At the AK13 level, monoclinic ordered Cd0.5Hg0.25Zn0.25Te (Cm) ([001], [010] shear strain component = +3%) shows a computed smallest direct gap of 1.194 eV.

According to PBEsol+DMFT, trigonal ordered TiS1.5Te0.5 (P3m1) has a computed band gap of 0.00 eV.

According to HSE12s, Sr2Zn2GeSn (P-6m2) has a computed band gap of 0.00 eV.

According to rev-vdW-DF2, trigonal manganese diselenide (P-3m1) (ferromagnetic alignment) has a lattice constant a of 3.481 Å, a lattice constant c of 5.686 Å, a density of 5.924 g/cm³ and a mean distance to the nearest neighbour of 2.459 Å.

According to HSE06, triclinic Ag2 Cd1 Ge1 S1 Te3 (P1) (P1 chemical order, 50% hetero-pairs) has a density of 5.667 g/cm³, a mean distance to the nearest neighbour of 2.512 Å, a lattice constant a of 7.578 Å, a lattice constant b of 7.599 Å and a lattice constant c of 8.745 Å.

At the WC level, monoclinic Al3 Au4 Ba3 Cd1 (Cm) shows a density of states within about 0.4 eV of the Fermi level of 0.442 states/eV per atom.

According to PBEsol+SOC, rhombohedral Ca1 F6 Re1 (R-3) (-0.8% [0001] uniaxial strain) has a net magnetic moment of 0.36 μB/atom.

At the GFN1-xTB (tight binding) level, c-elemental silicon shows a Vickers hardness (empirical estimate) of 7.099 GPa, a longitudinal speed of sound in a polycrystal of 8.316 km/s, a transverse speed of sound in a polycrystal of 4.707 km/s and an elastic Debye temperature of 556.4 K. In experiments on it, the Vickers hardness is 12 GPa, the longitudinal speed of sound is 8433 m/s (diamond structure), the transverse speed of sound is 5.4 km/s and the Debye temperature is 630 K.

At the optB86b-vdW level, monoclinic C3 Nb5 Se6 Ta1 (Cm) shows a computed band gap of 0.00 eV.

At the r2SCAN level, monoclinic dimercury sulfate (P2/c) (remark: doubtful: it includes the strain energy of another functional's geometry) shows a formation energy of -1.08 eV/atom. Experimentally, Hg2SO4 (P2/c) has a formation enthalpy of -741.99 kJ/mol (298 K).

According to r2SCAN, trigonal Cl6 Cu1 Ni1 Rb2 (P-3m1) has a volume of 24.8 Å³/atom.

At the SCAN0 level, rhombohedral Cr1 Rb1 Se2 (R-3m) (ferromagnetic alignment) shows a largest spin moment on one atom of 3.232 μB.

At the PBEsol level, rhombohedral ordered Ga0.25Al0.75P0.25Sb0.75 (R3m) shows a volume of 27.0 Å³/atom.

According to ωB97X, MgSnSb2 (I-42d) has a volume of 34.6 Å³/atom.

At the BLYP level, tetragonal Ca1 Cu1 Ga2 Pd1 (I-4m2) (P = 2.5 GPa) shows a density of states within about 0.2 eV of the Fermi level of 0.484 states/eV per atom.

At the PBEsol level, rh-diindium trioxide (-4.5% uniaxial deformation along [1-100], cell otherwise fixed) (remark: doubtful) shows a hole mass (harmonic mean over directions) of 1.272 m_e.

According to PET-OMAD-S (machine-learned potential), RbNa2Li3P2 (R-3m) has a shear modulus (Hill average) of 12.17 GPa, a Young's modulus (Hill average) of 30.60 GPa, an elastic constant C11 of 30.27 GPa, an elastic constant C12 of 13.56 GPa, an elastic constant C13 of 14.47 GPa and an elastic constant C33 of 48.38 GPa.

At the MACE-MPA-0 (machine-learned potential) level, monoclinic Al7 Ni1 Rh2 Ru4 (C2/m) (P = 12 GPa) shows a volume of 12.7 Å³/atom.

According to rVV10, NiPtO4 (P-3m1) (-3% uniaxial strain along [0001]) has a volume of 10.8 Å³/atom.

At the r2SCAN+rVV10 level, trigonal C7 Ge8 Sn1 (P3m1) shows a formation energy of 0.73 eV/atom.

At the r2SCAN+D3(BJ)+SOC level, triclinic C10H24Cu2N4O8 (P-1) (remark: not the ground state) shows a net magnetic moment of 0.04 μB/atom.

According to LAK, cubic Co2 Hf1 Mg1 (Fm-3m) has a volume of 14.6 Å³/atom.

At the r2SCAN+D3(BJ) level, C4H8N2O4 (C2/m) (remark: doubtful) shows a mean electron effective mass of 1.80 m_e.

At the r2SCAN level, A15 V3Ir (biaxially strained by +1.2% in the (110) plane) shows a volume of 13.7 Å³/atom. When unstrained V3Ir (Pm-3n) is measured, the volume is 13.70 Å³/atom (diffraction).

At the HSEsol level, rhombohedral carbonyl sulphide (R3m) (P = 0.5 GPa) shows a computed smallest direct gap of 6.202 eV.

According to HSE12, Co2Pt4AuPd (P4mm) has a density of states within about 0.2 eV of the Fermi level of 0.352 states/eV per atom, a spin polarisation near the Fermi level of -10.81 % and a largest spin moment on one atom of 2.489 μB.

According to MACE-MPA-0 (machine-learned potential), rhombohedral Mg1 Pb3 S5 Sn1 (R3m) has a lowest optical phonon at the zone centre (negative if imaginary) of 27.27 cm⁻¹.

At the HSE06 level, orthorhombic Ge2 Te1 (Cmcm) (remark: doubtful: it includes the strain energy of another functional's geometry) shows a formation energy of 0.00 eV/atom.

According to PBEsol, orthorhombic Ga4 Nb3 (Immm) has a density of states within about 0.2 eV of the Fermi level of 0.440 states/eV per atom, a shear modulus (Hill average) of 75.26 GPa, a Young's modulus (Hill average) of 194.8 GPa, a Poisson's ratio (Hill average) of 0.294, a longitudinal speed of sound in a polycrystal of 5.596 km/s and a transverse speed of sound in a polycrystal of 3.023 km/s.

At the r2SCAN level, trigonal Cd1 Eu2 In6 (P-3m1) shows a net magnetic moment of 1.59 μB/atom.

According to HSE06, triclinic Cu2 Hg1 S2 Se1 Si1 Te1 (P1) has a volume of 22.3 Å³/atom.

According to MS1, NaCl-type plutonium bismuthide has a formation energy of -0.44 eV/atom. In experiments on PuBi (Fm-3m), the formation enthalpy is -0.60631 eV/atom (298 K).